| Compound | Symmetry | System | Functional | Remark | Result | experimental value |
|---|---|---|---|---|---|---|
| CoAlSi | F-43m, cubic | iridium atom occupying a cobalt lattice site, 1 out of 8 | DFT-r2SCAN | - | density of states within about 0.4 eV of the Fermi energy 0.602 states/eV per atom | - |
| wurtzite LiBr | P6_3mc, hexagonal | (10-10)-oriented surface, film thickness 7.2 Å | DFT-PBEsol | - | electron affinity (EA) 2.1 eV | - |
| LaCoAs2 | P4/nmm, tetragonal | neutral antisite arsenic on the cobalt sublattice, 32-atom cell, chemical potentials of the pure elements | MACE-MPA-0 (machine-learned potential) | - | formation enthalpy 2.0 eV | - |
| ZnO2 | Pa-3 | In substituting for Zn, 1 in 16 | DFT-PBEsol | doubtful | theoretical largest energy gap near the Fermi level 1.512 eV | ZnO2 (Pa-3): band gap = 4.5 eV (nanostructure, optical measurement) |
| Zr2S | P6_3/mmc, hexagonal | neutral krypton interstitial, cell size N_atoms = 24 | HSE12 | - | density of states within about 0.4 eV of the Fermi energy 0.350 states/eV per atom | - |
| Zr3RuRh2 | P-3m1, trigonal | (10-10)-oriented surface, film thickness 15.9 Å | DFT-r2SCAN | - | theoretical energy gap 0.0 eV | - |
| BaBiAgSSe2 | Cmcm, orthorhombic | - | DFT-HSE06 | - | theoretical energy gap 1.9 eV | - |
| CrFe3Ir4 | I4/mmm, tetragonal | (1 0 0)-oriented surface, film thickness 7.5 Å | DFT-r2SCAN | doubtful: the cells may be in different spin or electronic states, so their differences needn't come from the stated change | magnetization M 1.3 μB per atom | - |
| PdCuZn2 | P4/mmm, tetragonal | neutral antisite copper on the zinc sublattice, cell size N_atoms = 32 | OFR2 | - | density of states within about 0.4 eV of the Fermi energy 0.336 states/eV per atom | - |
| LiVF4 | Cmmm, orthorhombic | (0 1 0)-oriented surface, film thickness 10.0 Å | WC | - | density of states within about 0.2 eV of the Fermi energy 0.668 states/eV per atom; DOS spin polarization near EF 100 %; maximum atom-resolved spin moment 1.905 μB | - |
| Y6Al2N | Fm-3m, cubic | (1 1 1)-oriented surface, film thickness 16.4 Å | DFT-PBEsol | - | WF 3.6 eV | - |
| HfNb2Te6 | C2/m, monoclinic | freestanding sheet, 1-layer slab | r2SCAN+rVV10 | - | density of states within about 0.2 eV of the Fermi energy 0.666 states/eV per atom | - |
| BaCdBiF | P4/nmm, tetragonal | (1 0 0)-oriented surface, film thickness 6.9 Å | DFT-HSE06 | - | average nearest-neighbor distance 2.730 Å; geometric slab thickness excluding atomic radii 5.352 Å; shortest interatomic distance 2.519 Å | - |
| Sc5As4Se | I4/m, tetragonal | - | HISS | - | volume per atom 20 A^3/atom | - |
| Mg2Fe3P | R-3m, rhombohedral | - | HSEsol | not the ground state; doubtful: the run may have ended in a false, metastable or unconverged electronic or spin state | density of states within about 0.4 eV of the Fermi energy 0.459 states/eV per atom; DOS spin polarization near EF -42.68 % | - |
| MgCdZn2Se3S | Cm, monoclinic | - | evGW@r2SCAN | - | theoretical energy gap 2.8 eV | - |